DFT results

tetragonal Zn3Ti5 (P4/mmm); r²SCAN; rigidity modulus: 53.6 GPa; Young's modulus: 140 GPa; Poisson's ratio σ: 0.31; mass per unit volume: 5.68 g cm⁻³; hydrostatic bulk modulus: 120 GPa; universal anisotropy index (5G_V/GR + KV/KR − 6): 5.7
tetragonal Ag4Sc3Y (P4/mmm); r²SCAN; rigidity modulus: 32.6 GPa; Young's modulus: 86.7 GPa; Poisson's ratio σ: 0.33; mass per unit volume: 6.52 g cm⁻³; hydrostatic bulk modulus: 84.0 GPa; universal anisotropy index (5G_V/GR + KV/KR − 6): 0.47
tetragonal AuNiMg2N (P4/mmm); r²SCAN; rigidity modulus: 61.0 GPa; Young's modulus: 156 GPa; Poisson's ratio σ: 0.28; mass per unit volume: 7.71 g cm⁻³; hydrostatic bulk modulus: 111 GPa; universal anisotropy index (5G_V/GR + KV/KR − 6): 0.30
monoclinic Re2BiO6 (C2/c); r²SCAN; rigidity modulus: 95.0 GPa; Young's modulus: 239 GPa; Poisson's ratio σ: 0.26; mass per unit volume: 10.3 g cm⁻³; hydrostatic bulk modulus: 154 GPa; universal anisotropy index (5G_V/GR + KV/KR − 6): 1.6
tetragonal GaRhHf4 (I422); r²SCAN; rigidity modulus: 49.2 GPa; Young's modulus: 132 GPa; Poisson's ratio σ: 0.34; mass per unit volume: 12.7 g cm⁻³; hydrostatic bulk modulus: 138 GPa; universal anisotropy index (5G_V/GR + KV/KR − 6): 0.21
tetragonal Pt5PdV4 (P4/mmm); r²SCAN; rigidity modulus: 113 GPa; Young's modulus: 290 GPa; Poisson's ratio σ: 0.28; mass per unit volume: 14.9 g cm⁻³; hydrostatic bulk modulus: 220 GPa; universal anisotropy index (5G_V/GR + KV/KR − 6): 0.89
monoclinic C6H6Li2O6 (C2/m); r2SCAN+rVV10; rigidity modulus: 17.6 GPa; Young's modulus: 46.0 GPa; Poisson's ratio σ: 0.31; mass per unit volume: 1.79 g cm⁻³; hydrostatic bulk modulus: 34.8 GPa; universal anisotropy index (5G_V/GR + KV/KR − 6): 3.1
Ho3Rh9Sn3Si2 (P-62m); r²SCAN; rigidity modulus: 79.4 GPa; Young's modulus: 206 GPa; Poisson's ratio σ: 0.30; mass per unit volume: 10.7 g cm⁻³; hydrostatic bulk modulus: 170 GPa; universal anisotropy index (5G_V/GR + KV/KR − 6): 0.05
orthorhombic TbLiO2 (Pnma); r²SCAN; rigidity modulus: 62.6 GPa; Young's modulus: 161 GPa; Poisson's ratio σ: 0.29; mass per unit volume: 6.53 g cm⁻³; hydrostatic bulk modulus: 127 GPa; universal anisotropy index (5G_V/GR + KV/KR − 6): 0.24
tetragonal In3Lu5O (I4/mcm); r²SCAN; rigidity modulus: 51.4 GPa; Young's modulus: 124 GPa; Poisson's ratio σ: 0.21; mass per unit volume: 9.48 g cm⁻³; hydrostatic bulk modulus: 70.9 GPa; universal anisotropy index (5G_V/GR + KV/KR − 6): 0.28
rhombohedral potassium niobate; r²SCAN; rigidity modulus: 41.2 GPa; Young's modulus: 111 GPa; Poisson's ratio σ: 0.35; mass per unit volume: 4.59 g cm⁻³; hydrostatic bulk modulus: 124 GPa; universal anisotropy index (5G_V/GR + KV/KR − 6): 8.1 [experiment: KNbO3 (Amm2): bulk modulus 142 GPa (high-pressure X-ray diffraction); KNbO3 (distorted perovskite, Amm2): density 4.62 g/cm³]
Y6Mg23Ru (Fm-3m); r²SCAN; rigidity modulus: 20.6 GPa; Young's modulus: 53.4 GPa; Poisson's ratio σ: 0.29; mass per unit volume: 2.71 g cm⁻³; hydrostatic bulk modulus: 42.9 GPa; universal anisotropy index (5G_V/GR + KV/KR − 6): 2.0
orthorhombic RhNbP2 (Pnma); r²SCAN; rigidity modulus: 105 GPa; Young's modulus: 266 GPa; Poisson's ratio σ: 0.27; mass per unit volume: 7.31 g cm⁻³; hydrostatic bulk modulus: 195 GPa; universal anisotropy index (5G_V/GR + KV/KR − 6): 0.32
orthorhombic Al2PtBa (Cmcm); r²SCAN; rigidity modulus: 29.6 GPa; Young's modulus: 76.5 GPa; Poisson's ratio σ: 0.29; mass per unit volume: 6.55 g cm⁻³; hydrostatic bulk modulus: 60.1 GPa; universal anisotropy index (5G_V/GR + KV/KR − 6): 1.5
AuInTe2 (I-42m); r2SCAN+rVV10; rigidity modulus: 8.9 GPa; Young's modulus: 23.7 GPa; Poisson's ratio σ: 0.33; mass per unit volume: 7.06 g cm⁻³; hydrostatic bulk modulus: 22.4 GPa; universal anisotropy index (5G_V/GR + KV/KR − 6): 7.4
hexagonal InHf4C2Se (P-6m2); r²SCAN; rigidity modulus: 111 GPa; Young's modulus: 268 GPa; Poisson's ratio σ: 0.20; mass per unit volume: 11.6 g cm⁻³; hydrostatic bulk modulus: 151 GPa; universal anisotropy index (5G_V/GR + KV/KR − 6): 0.01